Computed values

According to r2SCAN meta-GGA, monoclinic TiGeSi [P2/c] has a mean density of states in a window of roughly ±0.4 eV centred on EF of 0.330 states/eV per atom.
According to vdW-DF-C09, monoclinic BaZrAl₄Si₂Ge₂ [P2/m] has a cell volume per atom of 21.2 Å³ per atom.
At the vdW-DF-C09 level, Hf5AlN8 [I-4m2] (far pair) (remark: doubtful: it includes the strain energy of another functional's geometry) shows a binding energy Eb of the defect pair (negative for attraction) of -0.027 eV.
At the DFT (PBE) level, the (11-20) surface of AgCuZn3 [P3m1] (4.2 Å film) shows a WF of 4.01 eV.
According to DFT (PBE), Cl substituting for C in a sheet of YCI (12.5% Cl-doped) has a vertical distance between the top and bottom atoms of 7.126 angstrom, a ⟨dNN⟩ at the dopant site of 1.886 angstrom and a relative change in area per atom of 2.401 %.
At the r²SCAN+D4 level, cubic ordered In₀.₇₅Ga₀.₂₅N [Pm3̄m] (remark: doubtful) shows a mean density of states in a window of roughly ±0.4 eV centred on EF of 0.056 states/eV per atom.
At the PBE+D3(BJ) level, Fe substituting for Mo in 2H-MoS₂ [P6₃/mmc] (+0.75% biaxial strain in the (0001) plane, 1/8 doping) shows a substitution energy E_sub of 2.82 eV.
At the DFT (PBEsol) level, the (001) surface of RbLiF2 [C2/c] (3.9 Å film) shows an E_vac − E_CBM of 0.96 eV.
According to DFT (PBE), PtPdSi [F-43m] has a lowest ω_opt(Γ) (< 0 if imaginary) of 171.9 cm^-1.
At the RPBE level, a neutral single vacancy in fcc Ru (27-site supercell, all Δμ = 0 relative to the elemental phases) (remark: doubtful: it includes the strain energy of another functional's geometry) shows a formation energy of 2.19 eV.
At the DFT-LDA level, Au substituting for Hg in trigonal HgTl₂C₂ [P3̄m1] (25% Au-doped) shows a mean density of states in a window of roughly ±0.4 eV centred on EF of 0.479 states/eV per atom.
According to r2SCAN meta-GGA, a nanosheet of trigonal CdH₂O₂ [P3̄m1] (4-layer) has an E_vac − E_CBM of 2.07 eV.
According to DFT-LDA, neutral H at an interstitial site in orthorhombic Ca₃GeO [Imma] (30-site supercell, all Δμ = 0 relative to the elemental phases) (remark: doubtful: it includes the strain energy of another functional's geometry) has a formation energy of 0.34 eV.
According to DFT (PBE), MgZnAl4Se8 [F-43m] has a compression modulus of 62 GPa.
At the DFT (PBEsol) level, a neutral N-site vacancy (next to 6 Sc) in trigonal Sc₂InN₃ [P3̄m1] (cell size N_atoms = 24) shows a calculated widest DOS gap near the Fermi level EF of 0.314 eV and a calculated occupied-unoccupied gap of 0.000 eV.
According to PET-OMAD-S (machine-learned potential), the (100) facet of tetragonal Al₂Cd [I4/mmm] (t_film = 10.6 Å) has a surface energy per unit area of 0.82 J/m^2.
According to DFT (PBE), neutral antisite Sn on the Te sublattice in rhombohedral CdSnSeTe [R3m] (28-site supercell, all Δμ = 0 relative to the elemental phases) has a formation energy of 1.26 eV.
According to DFT (PBE), monoclinic Hf₂Zr₂TiAlN₆ [C2] has a mean density of states in a window of roughly ±0.4 eV centred on EF of 0.269 states/eV per atom.
According to MACE-MPA-0+D3(BJ) (machine-learned potential), neutral H at an interstitial site in trigonal Si₆GeC₅ [P31m] (36-site supercell, all Δμ = 0 relative to the elemental phases) has a formation energy of 1.01 eV.
According to DFT (PBEsol), Pb substituting for Ta (site 2 of 2) in orthorhombic ordered Ta₀.₇₅Nb₀.₂₅C [Cmmm] (1 in every 12 substituted) has a mean density of states in a window of roughly ±0.4 eV centred on EF of 0.332 states/eV per atom.
According to DFT-LDA, monoclinic Sn₂GeCSi₄O₁₆ [C2] (remark: doubtful: it includes the strain energy of another functional's geometry) has a SnGeSi₂O₈–SnCSi₂O₈ mixing energy (C2 endmembers as reference) of 1.433 meV per atom.
At the WC level, the (001) surface of rock-salt TaC [Fm-3m] (4.5 Å film) shows a WF of 3.37 eV. As measured, it has a work function of 4.3 eV ((001) face, experiment quoted from Aizawa).
According to PBE+D3, MgZnBr4 [P2/m] has a calculated band gap of 3.31 eV.
According to DFT-LDA, Zr substituting for Ta in orthorhombic Ta₂O₅ [Cmmm] (12.5% Zr-doped) has a lattice parameter a of 3.839 angstrom, a length of lattice vector b of 13.03 angstrom, a c-axis length of 3.857 angstrom, an average bond length at the dopant site (6 nearest neighbors) of 2.070 angstrom and a ΔV/V (per-atom volumes) of 1.192 %.